La2Ti4CoIr3 [Amm2] by PET-OMat-S (machine-learned potential) → polycrystalline transverse sound velocity 1.726 km/s, Θ_D (elastic) 215.2 K
BeZn2Se3 [P3m1] by r2SCAN+D3(BJ) → calculated band-gap energy 2.49 eV
Cr2 Ni1 Pt5 [I4/mmm] by PBEsol+DMFT → maximum long-time d-shell magnetic moment in the paramagnetic phase 3.462 Bohr magnetons, largest equal-time local magnetic moment of any d shell 3.722 Bohr magnetons
Pt2 Rh1 [P-3m1] by GGA-PBEsol → V/N 14.5 A^3/atom
antifluorite Mg2Si, biaxially strained by +3% in the (110) plane, cell otherwise fixed by rSCAN → calculated minimum direct band gap 1.943 eV [experimental value: unstrained Mg2Si (Fm-3m): smallest direct gap = 2.17 eV (roughly, at 77 K, by reflectivity)]
Cd1 Hg1 Se6 Zn4 [P3m1] by Stillinger-Weber (force field) → single-crystal elastic constant C44 21.68 GPa, Poisson's ratio ν_H in the Hill approximation 0.308, isotropic aggregate V_P 4.051 km/s, polycrystalline transverse sound velocity 2.132 km/s, Θ_D (elastic) 244.8 K
K4IBrCl2F4 [Amm2], -4.5% biaxial strain in the (001) plane, other dimensions held by HSE06 hybrid DFT → calculated band-gap energy 3.07 eV
LaGaTe2 [Pmc21] by PET-OMat-S (machine-learned potential) → Θ_D (elastic) 224.4 K